First-principles data

Measurements on Bi2Te3 (R-3m) find a band gap of 0.15 eV (tellurobismuthite). Calculations on rhombohedral bismuth telluride in R-3m, no. 166 with hybrid DFT (HSE06) yield a theoretical bandgap energy of 0.75 eV.
When TeO3 (VF3-type rhombohedral (phase I, beta-TeO3), R-3c) is measured, the band gap is 3.25 eV (powder). With hybrid DFT (HSE06), we obtain for tellurium trioxide in Cmcm, no. 63 a theoretical bandgap energy of 2.79 eV.
Calculations on calcite-type GaBO3 in R-3c with hybrid DFT (HSE06) yield a theoretical bandgap energy of 6.21 eV.
Calculations on CsKCu4P2 in R3m, no. 160 with hybrid DFT (HSE06) yield a theoretical bandgap energy of 2.32 eV.
With hybrid DFT (HSE06), we obtain for CaMg3CdTe5 in R3m, no. 160 a theoretical bandgap energy of 2.43 eV.
With hybrid DFT (HSE06), we obtain for cesium tin iodide in R-3, no. 148 a theoretical bandgap energy of 3.49 eV.
Calculations on tungsten tetraboride in P63/mmc, no. 194 (ISPIN = 1) with DFT (r2SCAN) yield a theoretical bandgap energy of 0.00 eV.
Experiment gives SnBr2 (Pnma) a band gap of 3.4 eV (powder, 300 K, diffuse reflectance). Calculations on tin(II) bromide in I41/amd, no. 141 with r2SCAN+rVV10 yield a theoretical bandgap energy of 1.38 eV.
With hybrid DFT (HSE06), we obtain for AgTe3I in Pmna, no. 53 a theoretical bandgap energy of 1.58 eV.
Calculations on MgAl2C3 in P-3m1, no. 164 with hybrid DFT (HSE06) yield a theoretical bandgap energy of 1.59 eV.
With an optimally tuned hybrid with spin-orbit coupling, we obtain for Cs2Tl3Zn2F9 in I4/mmm a theoretical bandgap energy of 6.78 eV.
Calculations on MgHgS2 in I-42d, no. 122 with DFT (r2SCAN) yield a theoretical bandgap energy of 1.69 eV.